compound & space group & theory & result & measured \\
\hline
tetragonal Rh₂TiSn & I4/mmm & r²SCANh & a-axis length 4.104 angstrom; unit-cell edge length c 7.295 angstrom & - \\
cubic dysprosia & Ia3̄ & MS2 & a-axis length 10.542 angstrom & a = 10.63 Å (diffraction) \\